Calculated properties

Compound, Space group, System, Functional, Remark, Result, observed
Cu5Ni4Co, C2/m, "(100) facet, 6.2-Å-thick slab", WC, -, work function 4.32 eV, -
ZrTiGe, I4/mmm, -, BEEF-vdW, -, theoretical band gap 0.00 eV, -
TlCl, Fm-3m, "Mg substituting for Tl, 1 in 16", r²SCAN, -, lattice constant a 6.377 Å; mean distance from the doped site to its 6 nearest neighbours 2.554 Å; change in volume per atom -2.455 %, -
ZnCo2Y6, Immm, "Ta substituting for Y (13-fold site), sublattice concentration 1/24", GGA-PBEsol, -, substitution energy 1.06 eV, -
Cs2TeCl4Br2, I4/mmm, -, GGA-PBEsol, -, bulk modulus 11 GPa, -
Pb4Cd2TeSe5, C2, -, GGA-PBEsol, -, formation energy -0.47 eV per atom, -
Rh3Ir3Mo2, P-6m2, "neutral Mo vacancy (site 2 of 2), 24-atom cell, μi = μi(pure element)", r2SCAN+rVV10+SOC, doubtful: it includes the strain energy of another functional's geometry, formation energy 2.79 eV, -
BiIrTh, F-43m, "(110) facet, 7.2-Å-thick slab", r²SCAN, doubtful, work function 3.57 eV, -
AlGa2N2As, P3m1, -, GGA-PBEsol, -, bulk modulus 120 GPa, -
VCrTlI6, P312, -, DFT-LDA, doubtful: it includes the strain energy of another functional's geometry, formation energy -0.76 eV per atom, -
AlPd2ScSr, I-4m2, "Ga substituting for Al, sublattice concentration 1/5", PET-OMAD-S (machine-learned potential), -, substitution energy -0.05 eV, -
Po, R-3m, "(10-11) surface, 13.1 Å film", SG4, -, density of states within about 0.2 eV of the Fermi level 0.544 states/eV per atom, -
tetragonal scheelite bismuth vanadate, I41/a, "(101) facet, 14.0-Å-thick slab", DFT-LDA, -, ionization potential 6.34 eV, -
Bi2Ba6K3SbO3, C2/m, -, SevenNet-l3i5 (machine-learned potential), -, bulk modulus 36 GPa, -
Mg3La3Pt2Pd, P-62m, "(10-10) surface, 6.6 Å film", HSEsol, -, work function 2.75 eV, -
Al2IrTi, -, "(100)-oriented film, approximately 8 Å thick, with Ge on the outermost Al sites", GGA-PBEsol, -, mean distance to the nearest neighbour 2.525 Å; height between the outermost atoms 6.304 Å; distance from a replaced site to the nearest atom of the rest of the film 2.499 Å, -
cubic tin dioxide, Pa-3, -, r²SCAN, -, volume 11.1 Å³ per atom, SnO2 (P42/mnm): volume 11.92 Å³/atom (diffraction)
PdSeICl, P-1, "sheet, 1 layer", r2SCAN+rVV10, -, mean distance to the nearest neighbour 2.446 Å; height between the outermost atoms 6.959 Å; lattice constant a 4.114 Å; lattice constant b 6.412 Å, -
Ge3Si, P21/m, "neutral Si-on-Ge antisite defect (site 1 of 3), 32-atom supercell, +2% in-plane biaxial strain, (001)-oriented (hexagonal parent {10-10})", GGA-PBEsol, -, mean outward shift of the defect site's first shell of neighbours -0.041 Å; largest shift of a host atom 0.045 Å, -
GaIr2CaSi, -, "(100)-oriented film, roughly 8 angstroms thick, using the ordered phase's crystallographic axes", vdW-DF, -, density of states within about 0.2 eV of the Fermi level 0.429 states/eV per atom, -
Ru2RhAl3, P-3m1, "(10-10) surface, 14.6 Å film", PET-OMat-S (machine-learned potential), -, surface energy 2.50 J/m², -
SnVSSe3, Pm, "two-dimensional crystal, 1 layer thick", r2SCAN+D3(BJ), -, formation energy -0.53 eV per atom, -
cadmium gallate, Ama2, "N substituting for O (site 1 of 3), sublattice concentration 1/24", r2SCAN+D3(BJ), -, net spin moment of the cell 1 μB; largest spin moment on one atom 0.612 μB, -
Tl2SrO2, R-3m, "two-dimensional crystal, 3 layers thick", r2SCAN+D3(BJ), -, cleavage energy 0.39 J/m², -